Computed values

| compound | symmetry | functional | shear modulus of elasticity [GPa] | Young's modulus [GPa] | expt. |
|---|---|---|---|---|---|
| Ba5Ta4O15 | P-3m1 | DFT-LDA | 74 | 189 | - |
| CoFeSm | Imma, No. 74 | r2SCAN meta-GGA | 37 | 100 | - |
| Ni4ScP3 | P4/mmm, No. 123 | r2SCAN meta-GGA | 74 | 196 | - |
| Pb2IrLa5 | Pbam, No. 55 | r2SCAN+rVV10 | 23 | 60 | - |
| CuIrB | Fdd2, No. 43 | r2SCAN meta-GGA | 72 | 193 | - |
| Zn3Au5Nd4 | Pm, No. 6 | r2SCAN meta-GGA | 23 | 63 | - |
| Al2PtSc | Cmcm, No. 63 | r2SCAN meta-GGA | 65 | 166 | - |
| InTeSe | P2_1/c, No. 14 | r2SCAN+rVV10 | 13 | 33 | - |
| SnIn2ZnSb4 | I-4, No. 82 | r2SCAN+rVV10 | 25 | 63 | - |
| TiZr48Si15 | P1, No. 1 | r2SCAN meta-GGA | 56 | 145 | - |
| B2 ScAl | Pm-3m | r2SCAN meta-GGA | 47 | 119 | - |
| HgAg2GeSe3S | Pmn2_1, No. 31 | r2SCAN+rVV10 | 13 | 35 | - |
| ZrTi6Sn4 | R-3m | r2SCAN+rVV10 | 50 | 131 | - |
| Ti11O18 | P1, No. 1 | r2SCAN+rVV10 | 86 | 226 | - |
| AlSiCN | P3m1, No. 156 | r2SCAN+rVV10 | 157 | 380 | - |
| portlandite CaO2H2 | - | r2SCAN+rVV10 | 25 | 63 | shear modulus = 20.9 GPa (single crystal, Brillouin scattering), Young's modulus = 38 GPa |